Relaxed structures from a DFT study of Na on Ti's site in BaTiO3 (R3m)

They can include metastable forms and reference structures, such as a clean host or a free molecule. Learned potentials proposed many of the starting structures, and made any amorphous part.

A periodic cell (Ba12NaO36Ti11, charge -3), relaxed in r2SCAN with forces of up to 0.17 eV/Å left:
60
Lattice="-5.6797 6.5584 -4.6628 2.8399 8.198 4.6628 5.6797 6.5584 -4.6628" pbc="T T T"
Ba 0.026 13.114 -9.219
O 1.541 12.223 -7.108
Ba 0.033 9.868 -6.912
Ti 2.881 8.137 -5.77
Na 0.007 13.12 -5.779
Ti -2.76 8.169 -5.749
O 2.814 6.574 -4.663
O 4.205 9.043 -4.672
Ba 0.025 6.542 -4.607
O -1.477 8.98 -4.61
O 1.4 8.99 -4.576
Ba -2.763 11.492 -4.626
Ba 2.822 11.494 -4.624
O 4.255 13.975 -4.585
Ba 0.028 16.331 -4.632
O 2.835 16.476 -4.62
O -0.023 11.306 -4.492
O 1.543 14.058 -4.492
Ti 5.745 9.851 -3.454
Ti 2.885 14.696 -3.454
Ti 2.908 4.848 -3.444
Ti -2.795 4.904 -3.389
Ti 0.087 9.837 -3.444
O 4.119 5.668 -2.41
O 5.651 8.372 -2.421
O -2.833 3.291 -2.34
Ba 0.012 3.278 -2.269
O -1.429 5.721 -2.337
O 1.377 5.744 -2.28
O -0.044 8.154 -2.257
Ba 2.912 8.175 -2.264
O -1.474 10.637 -2.253
O 1.4 10.606 -2.276
O 4.213 10.707 -2.302
O 7.082 10.697 -2.339
Ba 0.034 13.102 -2.328
Ba 5.688 13.102 -2.283
O 2.848 13.165 -2.282
O 4.262 15.642 -2.265
Ba -2.861 8.162 -2.25
O 1.401 15.641 -2.245
Ti 0.095 6.569 -1.124
Ti -2.761 11.443 -1.095
Ti 2.883 11.452 -1.062
O 1.403 2.517 0.019
O -0.047 4.978 0
O 1.37 7.372 0.033
O 2.813 9.881 0.046
O -1.441 12.286 -0.034
O 1.429 12.293 -0.034
O 4.209 12.275 0.011
O 7.05 12.283 0.024
O -0.006 14.787 -0.026
Ba 0.021 9.828 0.057
O 4.111 7.464 0.154
Ti 2.912 8.176 1.282
O 5.644 11.474 2.332
O 2.799 6.596 2.391
O 1.367 9.039 2.402
O 4.208 9.031 2.395

A periodic cell (Ba12NaO36Ti11, charge -1), relaxed in r2SCAN with forces of up to 0.11 eV/Å left:
60
Lattice="-5.6797 6.5584 -4.6628 2.8399 8.198 4.6628 5.6797 6.5584 -4.6628" pbc="T T T"
Ba -0.004 13.114 -9.269
Ba -0.031 9.868 -6.982
O 1.601 12.124 -7.005
Na 0.112 13.173 -5.964
Ti 2.751 8.273 -5.79
O -4.235 9.016 -4.656
O 1.44 9.084 -4.652
O 1.422 18.805 -4.661
O 2.807 6.532 -4.63
O -2.768 6.568 -4.556
Ba 0.001 6.565 -4.633
O 4.273 9.026 -4.644
O -1.319 9.152 -4.596
Ba 2.814 11.518 -4.619
Ba 0.013 16.333 -4.649
O 2.889 16.426 -4.56
O -1.381 13.752 -4.479
O 1.604 14.022 -4.505
O -0.779 12.384 -4.295
Ti -2.879 4.927 -3.499
Ti 2.857 4.968 -3.479
Ti 5.596 9.791 -3.487
Ti 2.842 14.821 -3.513
Ti -0.065 9.687 -3.251
O 4.147 5.629 -2.446
O 5.692 8.372 -2.423
O 1.377 10.664 -2.394
O -1.355 5.742 -2.276
O 1.393 5.72 -2.307
Ba 2.888 8.143 -2.268
Ba -2.906 8.169 -2.296
O 0.04 8.173 -2.283
O -4.209 10.687 -2.281
O 4.252 10.658 -2.343
Ba 5.668 13.119 -2.287
O -0.01 17.971 -2.308
O -1.397 10.562 -2.223
O -2.808 13.074 -2.229
O 2.895 13.091 -2.239
Ba 0.079 13.182 -2.152
O -1.356 15.561 -2.223
O 1.474 15.614 -2.232
O 4.337 15.604 -2.244
Ti -2.898 11.497 -1.179
Ti -0.043 16.417 -1.202
Ti -0.061 6.449 -1.115
Ti 2.891 11.552 -1.149
Ba 2.693 4.846 -0.012
O -0.05 4.96 0.004
O -1.361 7.408 0.039
O 2.933 9.653 0.045
O 1.513 12.195 0.018
O 4.242 12.194 -0.008
O -1.353 12.296 0.046
O 1.45 7.347 0.08
Ba 0.018 9.839 0.076
Ti 2.734 8.161 1.222
Ba 2.841 11.436 2.329
O 1.492 8.95 2.385
O 0.079 11.404 2.375

A periodic cell (Ba12NaO36Ti11, charge +1, atomic moments summing to 1.7 μB), relaxed in r2SCAN with forces of up to 0.22 eV/Å left:
60
Lattice="-5.6797 6.5584 -4.6628 2.8399 8.198 4.6628 5.6797 6.5584 -4.6628" pbc="T T T"
Ba -0.004 13.107 -9.254
Ba -0.018 9.847 -6.998
O 1.607 12.117 -7.014
Na 0.153 13.173 -6.014
Ti -2.882 8.212 -5.826
Ti 2.75 8.282 -5.779
O -4.212 8.968 -4.69
Ba 0.026 16.379 -4.653
O 1.462 18.799 -4.676
O -2.762 6.538 -4.594
O 2.821 6.536 -4.612
Ba 0.012 6.551 -4.624
O 4.254 9.031 -4.646
O -1.336 9.11 -4.62
O 1.419 9.085 -4.645
Ba 2.823 11.507 -4.612
O -1.404 13.855 -4.576
O 2.911 16.387 -4.587
O 1.585 13.977 -4.483
O -0.903 12.646 -4.321
Ti -2.873 4.904 -3.476
Ti 2.801 14.818 -3.473
Ti 2.816 4.971 -3.427
Ti 5.561 9.809 -3.449
Ti -0.04 9.654 -3.264
O 4.141 5.612 -2.397
O 5.694 8.368 -2.43
O 1.381 10.659 -2.397
O -1.357 5.725 -2.28
O 1.408 5.694 -2.323
Ba -2.899 8.178 -2.288
O 0.03 8.155 -2.27
Ba 2.854 8.169 -2.277
O -1.368 10.608 -2.318
O -4.205 10.687 -2.292
O 4.256 10.658 -2.342
O -2.784 13.102 -2.257
Ba 5.667 13.12 -2.271
O -1.352 15.524 -2.28
O 1.5 15.587 -2.256
O -0.003 17.951 -2.322
O 2.904 13.079 -2.228
O 4.339 15.586 -2.233
Ba 0.108 13.136 -2.095
Ti -2.9 11.524 -1.18
Ti -0.085 6.452 -1.093
Ti 2.889 11.544 -1.123
Ba 2.666 4.785 0.013
O -0.015 4.935 0.008
O -1.326 7.363 0.031
O 1.516 12.192 0.028
O 4.263 12.204 -0.004
O -1.347 12.271 0.03
O 1.51 7.343 0.085
O 2.923 9.693 0.06
Ba 0.003 9.83 0.062
Ti 2.695 8.236 1.288
Ba 2.843 11.455 2.344
O 1.459 8.983 2.407
O 0.064 11.4 2.371

A periodic cell (Ba12NaO36Ti11, atomic moments summing to 0.9 μB), relaxed in r2SCAN with forces of up to 0.43 eV/Å left:
60
Lattice="-5.6797 6.5584 -4.6628 2.8399 8.198 4.6628 5.6797 6.5584 -4.6628" pbc="T T T"
Ba -0.004 13.111 -9.242
O 1.611 12.114 -7.007
Na 0.153 13.169 -6.008
Ti 2.742 8.269 -5.788
O -4.213 8.971 -4.686
O 1.424 9.086 -4.651
Ba 0.025 16.378 -4.651
O 1.46 18.802 -4.677
O -2.762 6.54 -4.58
O 2.824 6.54 -4.614
Ba 0.008 6.556 -4.627
O 4.265 9.03 -4.64
O -1.33 9.124 -4.622
Ba 2.832 11.504 -4.612
O -1.41 13.863 -4.58
O 2.891 16.387 -4.593
O 1.588 13.969 -4.48
O -0.897 12.634 -4.303
Ti -2.869 4.903 -3.478
Ti 5.562 9.808 -3.456
Ti 2.795 14.825 -3.477
Ti 2.833 4.991 -3.436
Ti -0.052 9.659 -3.271
O 4.151 5.605 -2.39
O 5.703 8.372 -2.427
O 1.37 10.661 -2.409
O -1.345 5.735 -2.27
O 1.42 5.699 -2.318
Ba -2.901 8.169 -2.286
O 0.039 8.163 -2.274
Ba 2.868 8.168 -2.292
O -1.375 10.61 -2.311
O -4.21 10.686 -2.293
O 4.26 10.651 -2.337
O -2.79 13.095 -2.253
Ba 5.661 13.12 -2.276
O -1.359 15.518 -2.275
O 1.492 15.58 -2.26
O -0.002 17.945 -2.307
Ba 2.818 18.038 -2.342
O 2.897 13.077 -2.226
O 4.333 15.593 -2.244
Ba 0.103 13.143 -2.085
Ti -2.901 11.523 -1.184
Ti -0.057 16.412 -1.179
Ti -0.081 6.462 -1.086
Ti 2.894 11.545 -1.12
Ba 2.664 4.782 0.008
O -0.011 4.939 0.004
O -1.322 7.37 0.03
O 1.518 12.189 0.026
O 4.258 12.196 -0.002
O -1.345 12.276 0.045
O 1.515 7.334 0.079
O 2.912 9.681 0.055
Ba -0.007 9.832 0.061
Ti 2.703 8.233 1.284
Ba 2.838 11.452 2.344
O 1.459 8.977 2.403
O 0.073 11.402 2.375

A periodic cell (Ba12NaO36Ti11, charge -1), relaxed in r2SCAN with forces of up to 0.13 eV/Å left:
60
Lattice="-5.6797 6.5584 -4.6628 2.8399 8.198 4.6628 5.6797 6.5584 -4.6628" pbc="T T T"
Ba 0.031 13.113 -9.21
O 1.552 12.226 -7.112
O 2.838 9.833 -6.976
Ba 0.033 9.934 -6.886
Na 0.066 13.134 -5.773
Ti 2.945 8.148 -5.711
Ti -2.863 8.23 -5.711
O 2.799 6.569 -4.66
O -1.457 8.993 -4.691
O 2.147 13.908 -4.74
O 3.667 13.943 -4.697
Ba 0.001 6.558 -4.553
O 1.398 8.97 -4.564
O 4.23 9.008 -4.647
Ba 2.842 11.373 -4.603
Ba -2.752 11.516 -4.609
Ba -0.006 16.393 -4.64
O 2.796 16.515 -4.575
O 0.018 11.339 -4.455
Ti -2.803 4.885 -3.366
Ti 0.104 9.848 -3.429
Ti 5.723 9.897 -3.388
Ti 2.826 14.865 -3.136
O 4.129 5.672 -2.402
Ba -2.835 8.235 -2.425
O 5.704 8.394 -2.394
Ba 0.001 3.255 -2.276
O -1.398 5.706 -2.344
O 1.409 5.735 -2.289
O 1.412 10.596 -2.264
O 4.238 10.71 -2.309
Ba 5.699 13.1 -2.272
O 1.331 15.588 -2.348
O 4.253 15.619 -2.285
O -0.078 8.137 -2.22
Ba 2.926 8.178 -2.239
O -1.467 10.637 -2.25
Ba -0.014 13.075 -2.249
O 2.803 13.222 -2.231
Ti 0.146 6.477 -1.228
Ti -2.761 11.423 -1.062
Ti 2.853 11.446 -1.019
O 1.425 2.537 -0.013
O -0.085 5.006 -0.003
O 1.265 7.377 0.045
O 2.809 9.877 0.04
O -1.428 12.292 -0.03
O 1.425 12.266 -0.015
O 4.209 12.27 0.012
O 7.056 12.312 0.002
O 0.005 14.812 -0.046
Ba 0.009 9.832 0.052
O 4.15 7.485 0.174
Ti 5.783 13.04 1.197
Ti 2.906 8.164 1.301
O 1.407 4.16 2.319
O 5.656 11.47 2.309
O 2.803 6.607 2.383
O 1.351 9.041 2.41
O 4.189 9.045 2.397

A periodic cell (Ba26NaO78Ti25, charge -3), relaxed in r2SCAN:
130
Lattice="-2.8399 11.4772 -4.6628 -8.5196 -1.6396 -9.3255 -5.6797 6.5584 9.3255" pbc="T T T"
Ba -11.301 9.837 -13.803
O -9.72 8.932 -11.604
O -9.879 4.123 -11.468
Na -11.314 9.835 -10.343
O -8.458 3.337 -9.176
Ba -8.512 8.22 -9.224
O -9.904 5.723 -9.123
O -7.02 10.685 -9.12
O -14.184 13.125 -9.113
O -11.327 8.048 -9.017
O -12.872 10.726 -9.027
O -9.753 10.74 -9.037
Ti -8.457 1.58 -8.094
Ti -11.284 6.529 -8.082
Ti -8.457 11.512 -8.088
O -8.463 0.193 -6.939
Ba -8.465 4.921 -6.876
Ba -11.299 9.839 -6.916
Ba -5.632 9.848 -6.874
O -9.922 2.51 -6.8
O -7.007 2.518 -6.808
O -5.622 4.913 -6.784
O -12.78 7.376 -6.756
O -9.873 7.357 -6.772
O -7.072 7.38 -6.809
O -8.453 9.81 -6.787
O -12.717 12.315 -6.786
O -9.878 12.322 -6.775
O -11.33 4.875 -6.746
Ti -11.303 3.256 -5.775
Ti -5.63 3.274 -5.785
Ti -8.425 8.223 -5.767
Ti -11.355 13.136 -5.765
Ba -8.465 1.587 -4.552
Ba -8.473 11.477 -4.551
O -5.599 1.666 -4.467
O -7.065 4.1 -4.459
O -4.183 4.136 -4.455
O -8.469 6.499 -4.452
Ba -11.295 6.561 -4.546
Ba -5.639 6.562 -4.543
O -12.716 9.027 -4.46
O -9.927 9.021 -4.469
O -7.111 8.973 -4.505
O -4.252 8.998 -4.506
O -11.297 11.429 -4.471
Ba -14.147 11.487 -4.534
O -5.663 11.46 -4.505
O -15.538 13.924 -4.509
O -12.656 13.908 -4.513
O -9.862 4.089 -4.446
O -9.838 13.949 -4.442
Ti -8.465 4.904 -3.451
Ti -11.308 9.834 -3.46
Ti -2.788 4.93 -3.449
Ti -5.582 9.87 -3.437
Ti -14.204 14.76 -3.415
O -4.382 10.555 -2.275
Ba -11.309 3.28 -2.2
Ba -5.632 3.279 -2.205
Ba -14.14 8.205 -2.208
Ba -8.47 8.189 -2.225
Ba -2.782 8.252 -2.185
O -14.114 13.072 -2.156
Ba -11.322 13.116 -2.224
Ba -5.579 13.087 -2.193
O -4.163 0.866 -2.115
O -8.455 3.249 -2.141
O -2.796 3.273 -2.133
O -7.026 5.725 -2.111
O -12.704 5.753 -2.117
O -9.902 5.75 -2.139
O -4.229 5.752 -2.118
O -5.663 8.132 -2.136
O -11.291 8.165 -2.142
O -12.741 10.655 -2.147
O -9.888 10.671 -2.125
O -7.124 10.658 -2.142
O -8.471 13.087 -2.118
O -12.653 15.59 -2.139
Ti -2.769 1.651 -1.116
Ti -11.311 6.545 -1.117
Ti -5.611 6.562 -1.115
Ti -14.15 11.429 -1.1
Ti -8.467 11.481 -1.123
O -11.266 4.901 0.15
Ba -8.469 4.906 0.12
Ba -2.781 4.916 0.123
Ba -11.314 9.837 0.112
Ba -5.59 9.855 0.103
Ba -8.483 14.76 0.12
O -4.213 2.475 0.23
O -1.359 2.504 0.155
O -5.627 4.88 0.221
O -4.217 7.343 0.214
O -12.719 7.415 0.153
O -9.862 7.391 0.219
O -7.074 7.392 0.217
O -8.47 9.809 0.212
O -12.706 12.33 0.197
O -9.931 12.31 0.202
O -7.086 12.306 0.205
O -11.313 14.743 0.207
Ti -5.622 3.275 1.218
Ti -8.467 8.197 1.209
Ti -11.321 13.122 1.205
Ti -5.669 13.132 1.225
Ba -11.349 6.528 2.469
O -8.462 6.543 2.541
Ba -5.63 6.553 2.458
O -9.906 9.037 2.54
O -7.035 9.032 2.549
Ba -8.486 11.481 2.451
O -7.106 13.949 2.55
O -9.876 13.952 2.522
O -8.478 16.383 2.55
O -7.052 4.12 2.556
O -4.187 4.102 2.554
O -5.661 11.452 2.563
Ti -8.483 4.929 3.548
Ti -5.627 9.842 3.543
Ti -8.485 14.765 3.548
Ba -8.467 8.206 4.785
O -7.012 5.763 4.885
O -4.239 5.765 4.892
O -5.637 8.18 4.891
O -7.082 10.678 4.88
O -8.481 13.107 4.881
Ti -5.626 6.561 5.88
O -7.058 7.402 7.214

A periodic cell (Ba26NaO78Ti25, charge -1), relaxed in r2SCAN with forces of up to 0.16 eV/Å left:
130
Lattice="-2.8399 11.4772 -4.6628 -8.5196 -1.6396 -9.3255 -5.6797 6.5584 9.3255" pbc="T T T"
Ba -11.306 9.841 -13.832
O -9.752 8.949 -11.644
O -9.908 4.119 -11.508
Na -11.284 9.859 -10.372
O -9.076 10.587 -9.313
O -8.486 3.349 -9.222
O -9.937 5.728 -9.161
Ba -8.489 8.062 -9.242
O -7.563 10.626 -9.237
O -14.199 13.135 -9.146
O -11.315 8.093 -9.033
O -12.809 10.772 -9.023
Ti -8.426 1.614 -8.08
Ti -11.304 6.555 -8.111
Ti -8.489 11.724 -7.815
O -8.456 0.22 -6.944
O -7.044 2.542 -6.85
Ba -8.487 4.943 -6.904
Ba -11.351 9.813 -6.873
Ba -5.657 9.828 -6.873
O -9.963 12.272 -6.891
O -9.948 2.522 -6.839
O -11.36 4.886 -6.781
O -5.646 4.957 -6.838
O -12.815 7.384 -6.792
O -9.91 7.374 -6.801
O -7.112 7.424 -6.85
O -8.52 9.889 -6.776
O -12.765 12.335 -6.794
Ti -11.335 3.266 -5.825
Ti -5.642 3.276 -5.776
Ti -8.456 8.25 -5.787
Ti -11.457 13.178 -5.735
Ba -8.521 1.681 -4.577
Ba -11.337 6.559 -4.575
Ba -5.662 6.59 -4.578
Ba -14.192 11.487 -4.551
O -9.896 4.101 -4.479
O -7.101 4.142 -4.501
O -4.226 4.15 -4.494
O -8.502 6.529 -4.491
O -12.749 9.033 -4.499
O -9.963 9.029 -4.484
O -7.142 8.991 -4.539
O -4.281 9.019 -4.545
O -11.32 11.444 -4.505
Ba -8.492 11.473 -4.491
O -5.694 11.476 -4.544
O -15.57 13.933 -4.548
O -12.676 13.917 -4.549
O -9.852 13.932 -4.502
O -5.674 1.732 -4.441
Ti -8.495 4.939 -3.49
Ti -2.815 4.955 -3.486
Ti -11.34 9.828 -3.477
Ti -5.591 9.894 -3.462
Ti -14.241 14.762 -3.405
Ba -8.491 8.207 -2.252
O -4.387 10.585 -2.312
O -4.21 0.847 -2.186
O -8.477 3.249 -2.17
Ba -11.363 3.305 -2.234
O -2.833 3.263 -2.154
Ba -5.658 3.39 -2.208
O -12.746 5.764 -2.162
O -9.93 5.762 -2.185
O -4.249 5.773 -2.152
Ba -14.156 8.206 -2.244
O -11.326 8.18 -2.177
O -5.679 8.16 -2.169
Ba -2.806 8.262 -2.218
O -12.768 10.657 -2.181
O -7.135 10.672 -2.17
O -14.139 13.088 -2.214
Ba -11.335 13.078 -2.241
Ba -5.58 13.095 -2.205
O -12.665 15.561 -2.216
O -7.055 5.758 -2.146
O -9.899 10.679 -2.146
O -8.48 13.1 -2.148
Ti -11.332 6.538 -1.17
Ti -2.698 1.71 -1.072
Ti -5.624 6.605 -1.149
Ti -14.176 11.403 -1.13
Ti -8.472 11.495 -1.146
O -1.396 2.491 0.122
O -11.295 4.918 0.1
Ba -8.496 4.935 0.061
Ba -2.799 4.946 0.098
O -12.762 7.443 0.119
Ba -11.32 9.847 0.081
Ba -5.592 9.884 0.069
O -11.352 14.796 0.149
Ba -8.491 14.754 0.107
O -4.23 2.466 0.182
O -5.645 4.882 0.188
O -9.864 7.418 0.16
O -7.085 7.405 0.186
O -4.24 7.375 0.169
O -8.482 9.827 0.191
O -12.704 12.318 0.155
O -9.935 12.335 0.173
O -7.066 12.316 0.165
Ti -5.615 3.266 1.153
Ti -8.457 8.214 1.168
Ti -11.316 13.091 1.209
Ti -5.664 13.151 1.199
Ba -11.306 6.578 2.306
Ba -5.649 6.571 2.417
Ba -8.496 11.497 2.426
O -7.055 4.102 2.49
O -4.211 4.095 2.508
O -8.511 6.519 2.54
O -7.078 9.034 2.512
O -9.953 9.055 2.525
O -5.682 11.457 2.532
O -9.905 13.967 2.48
O -7.131 13.962 2.513
O -8.52 16.401 2.508
Ti -8.422 4.821 3.434
Ti -5.665 9.848 3.508
Ti -8.496 14.792 3.516
Ba -8.499 8.234 4.749
O -4.324 5.762 4.846
O -7.122 10.674 4.845
O -8.507 13.114 4.845
O -7.158 5.774 4.867
O -5.697 8.182 4.852
Ti -5.689 6.567 5.837
O -7.099 7.405 7.188

A periodic cell (Ba26NaO78Ti25, atomic moments summing to 0.9 μB), relaxed in r2SCAN:
130
Lattice="-2.8399 11.4772 -4.6628 -8.5196 -1.6396 -9.3255 -5.6797 6.5584 9.3255" pbc="T T T"
Ba -11.398 9.859 -13.884
O -9.801 8.865 -11.642
O -9.965 4.142 -11.518
Na -11.277 9.922 -10.617
Ba -8.538 8.222 -9.26
O -8.586 3.399 -9.218
O -10.057 5.892 -9.21
O -12.842 10.661 -9.179
O -7.111 10.682 -9.187
O -14.198 13.065 -9.208
O -9.858 10.713 -9.071
O -12.372 9.429 -8.914
Ti -8.558 1.61 -8.182
Ti -8.554 11.513 -8.147
Ti -11.387 6.361 -7.925
O -8.576 0.253 -7.012
O -10.068 7.443 -6.962
O -10.033 2.548 -6.853
O -7.097 2.54 -6.877
Ba -8.535 4.933 -6.932
O -12.831 7.424 -6.863
O -7.172 7.384 -6.869
Ba -5.72 9.876 -6.929
O -12.792 12.285 -6.893
O -11.412 4.917 -6.85
O -5.706 4.918 -6.847
O -8.52 9.823 -6.826
O -9.956 12.34 -6.826
Ba -11.281 9.9 -6.703
Ti -5.734 3.271 -5.842
Ti -8.47 8.261 -5.779
Ti -11.436 13.166 -5.826
Ti -11.392 3.128 -5.743
Ba -8.514 1.632 -4.608
Ba -11.388 6.572 -4.553
Ba -5.734 6.558 -4.597
O -7.196 8.959 -4.575
O -4.315 8.997 -4.572
Ba -8.546 11.511 -4.59
O -15.63 13.91 -4.582
O -12.753 13.897 -4.597
O -5.702 1.659 -4.534
O -9.966 4.096 -4.509
O -7.16 4.108 -4.53
O -4.269 4.14 -4.517
O -8.585 6.506 -4.544
O -12.795 9.042 -4.499
O -9.996 9.021 -4.495
O -11.377 11.445 -4.488
O -5.738 11.446 -4.537
Ba -14.235 11.489 -4.547
O -9.933 13.977 -4.508
Ti -8.577 4.911 -3.525
Ti -2.88 4.927 -3.519
Ti -11.416 9.841 -3.454
Ti -14.298 14.741 -3.478
Ti -5.702 9.913 -3.423
Ba -5.715 3.283 -2.271
Ba -14.242 8.21 -2.264
Ba -8.585 8.184 -2.277
Ba -2.889 8.205 -2.254
O -4.453 10.534 -2.306
Ba -11.41 13.134 -2.278
Ba -5.699 13.1 -2.288
O -4.247 0.871 -2.169
Ba -11.408 3.299 -2.236
O -8.553 3.256 -2.208
O -2.883 3.28 -2.202
O -7.121 5.728 -2.18
O -12.804 5.757 -2.179
O -9.995 5.756 -2.199
O -4.319 5.766 -2.171
O -5.773 8.128 -2.212
O -11.384 8.179 -2.189
O -12.828 10.655 -2.184
O -9.974 10.683 -2.163
O -7.21 10.651 -2.216
O -14.181 13.074 -2.231
O -8.552 13.092 -2.166
O -12.74 15.595 -2.209
Ti -2.861 1.672 -1.19
Ti -11.418 6.538 -1.169
Ti -5.739 6.546 -1.199
Ti -14.246 11.451 -1.162
Ti -8.601 11.495 -1.181
Ba -5.926 9.711 0.044
O -1.46 2.526 0.088
O -11.383 4.904 0.096
Ba -8.576 4.91 0.067
Ba -2.88 4.92 0.053
O -12.831 7.437 0.083
O -4.26 7.534 0.148
Ba -11.42 9.846 0.07
O -12.779 12.345 0.141
O -9.985 12.317 0.143
Ba -8.603 14.77 0.076
O -4.306 2.492 0.176
O -5.697 4.919 0.163
O -9.988 7.379 0.165
O -7.202 7.364 0.155
O -8.597 9.8 0.16
O -7.079 12.304 0.157
O -11.402 14.752 0.153
Ti -5.725 3.304 1.156
Ti -8.634 8.159 1.167
Ti -11.408 13.122 1.157
Ti -5.899 13.138 1.378
Ba -11.446 6.528 2.408
Ba -5.759 6.546 2.399
Ba -8.614 11.462 2.413
O -7.148 13.93 2.448
O -7.137 4.128 2.493
O -4.271 4.114 2.512
O -8.571 6.558 2.479
O -10 9.019 2.474
O -7.103 9.056 2.5
O -5.722 11.501 2.474
O -9.949 13.957 2.475
O -8.559 16.379 2.495
Ti -8.589 4.927 3.493
Ti -5.714 9.835 3.482
Ti -8.67 14.833 3.57
Ba -8.566 8.208 4.726
O -7.093 5.776 4.819
O -4.311 5.752 4.827
O -5.703 8.193 4.802
O -7.154 10.69 4.807
O -8.563 13.113 4.819
Ti -5.714 6.573 5.806
O -7.14 7.406 7.15

A periodic cell (Ba12NaO36Ti11, net moment 1 μB), relaxed in HSE06 with forces of up to 0.17 eV/Å left:
60
Lattice="-5.6797 6.5584 -4.6628 2.8399 8.198 4.6628 5.6797 6.5584 -4.6628" pbc="T T T"
O 1.627 12.097 -6.992
Na 0.146 13.162 -6.011
Ti 2.715 8.292 -5.806
O -4.188 8.959 -4.693
O 1.472 9.055 -4.658
Ba 0.026 16.408 -4.67
O 1.475 18.787 -4.686
O -2.745 6.509 -4.566
O 2.827 6.508 -4.605
Ba -0.001 6.577 -4.62
Ba 5.655 6.557 -4.607
O 4.294 9.033 -4.635
O -1.259 9.172 -4.599
Ba 2.839 11.497 -4.597
O -1.398 13.914 -4.567
O 2.894 16.362 -4.571
O 1.598 13.963 -4.472
O -0.966 12.713 -4.31
Ti -2.901 4.923 -3.488
Ti 5.537 9.79 -3.464
Ti 2.769 14.833 -3.489
Ti 2.816 5.037 -3.429
Ti -0.068 9.659 -3.225
O 4.144 5.586 -2.408
O 5.726 8.381 -2.439
O 4.274 10.644 -2.351
O 1.372 10.665 -2.442
Ba 2.789 18.03 -2.353
O -1.328 5.729 -2.257
O 1.428 5.689 -2.325
Ba -2.909 8.175 -2.302
O 0.049 8.163 -2.265
Ba 2.843 8.186 -2.294
O -1.358 10.598 -2.281
O -4.177 10.698 -2.288
Ba 5.649 13.128 -2.272
O -1.335 15.515 -2.262
O -0.003 17.916 -2.309
O -2.788 13.091 -2.24
O 2.904 13.064 -2.207
O 1.498 15.568 -2.244
O 4.351 15.59 -2.236
Ba 0.108 13.124 -2.074
Ti -2.931 11.551 -1.205
Ti -0.098 16.404 -1.231
Ti -0.115 6.451 -1.083
Ti 2.898 11.578 -1.107
Ba 2.66 4.747 -0.002
O 0.008 4.946 -0.002
O -1.321 7.353 0.032
O 1.527 12.175 0.018
O 4.256 12.179 -0.012
O 1.516 7.336 0.096
O 2.909 9.672 0.062
Ba -0.03 9.841 0.074
O -1.321 12.278 0.06
Ti 2.649 8.239 1.247
Ba 2.831 11.457 2.338
O 1.473 8.969 2.397
O 0.089 11.384 2.38

A periodic cell (Ba12NaO36Ti11, charge -1), relaxed in HSE06 with forces of up to 0.10 eV/Å left:
60
Lattice="-5.6797 6.5584 -4.6628 2.8399 8.198 4.6628 5.6797 6.5584 -4.6628" pbc="T T T"
Ba 0.048 13.11 -9.21
O 1.564 12.216 -7.13
O 2.834 9.842 -6.984
Ba 0.042 9.927 -6.88
Na 0.068 13.128 -5.786
Ti 2.96 8.12 -5.715
Ti -2.857 8.227 -5.691
O 2.793 6.573 -4.67
O -1.473 8.986 -4.704
O 4.202 9.001 -4.664
O 2.147 13.923 -4.737
O 3.617 13.957 -4.697
O 1.382 8.974 -4.557
Ba 2.862 11.385 -4.594
Ba -2.737 11.503 -4.599
Ba 0 16.405 -4.618
O 2.786 16.544 -4.588
Ba 0.002 6.557 -4.53
O 0.009 11.321 -4.442
Ti 0.143 9.852 -3.432
Ti 5.723 9.911 -3.356
Ti -2.795 4.869 -3.335
Ti 2.817 14.833 -3.108
O -1.397 5.694 -2.368
O 4.122 5.667 -2.418
Ba -2.82 8.232 -2.417
O 5.705 8.407 -2.414
O 1.327 15.582 -2.362
O 1.408 5.746 -2.288
O 1.407 10.584 -2.269
O 4.25 10.708 -2.326
Ba 5.715 13.098 -2.266
O 4.237 15.619 -2.291
Ba 0.009 3.256 -2.249
O -0.093 8.129 -2.222
Ba 2.942 8.184 -2.241
O -1.487 10.648 -2.236
Ba -0.016 13.068 -2.224
O 2.796 13.23 -2.22
Ti 0.177 6.481 -1.227
Ti -2.736 11.41 -1.045
Ti 2.854 11.447 -0.978
O -0.001 14.827 -0.065
O 1.435 2.533 -0.025
O -0.095 5.02 -0.022
O 1.258 7.377 0.034
O 2.811 9.894 0.028
O -1.433 12.292 -0.04
O 1.424 12.254 -0.028
O 4.198 12.264 0.003
O 7.039 12.321 -0.003
Ba 0.02 9.82 0.056
O 4.14 7.495 0.174
Ti 5.803 13.029 1.201
Ti 2.934 8.151 1.313
O 1.391 4.168 2.301
O 5.655 11.475 2.29
O 2.8 6.627 2.375
O 1.334 9.049 2.406
O 4.171 9.051 2.388
